Measurements on MoPt2 (Immm) find a volume of 15.06 Å³/atom (diffraction).
Task: estimate the DFT-r2SCAN result for orthorhombic MoPt₂ (space group Immm, orthorhombic).
Answer: volume 15 Å³/atom

Task: estimate the DFT-r2SCAN result for orthorhombic Ti₂TaMo₃Ru (space group Pnma, orthorhombic).
Answer: volume 16 Å³/atom

Q: What does DFT-r2SCAN give for UZr2C3 (space group Fddd)?
A: The volume is 14 Å³/atom.

When UO2(SO4) (P21/c) is measured, the volume is 15.08 Å³/atom (diffraction).
Task: estimate the r2SCAN+rVV10 result for monoclinic UO₂(SO₄) (uranyl sulfate) (space group C2/m, monoclinic).
Answer: volume 15 Å³/atom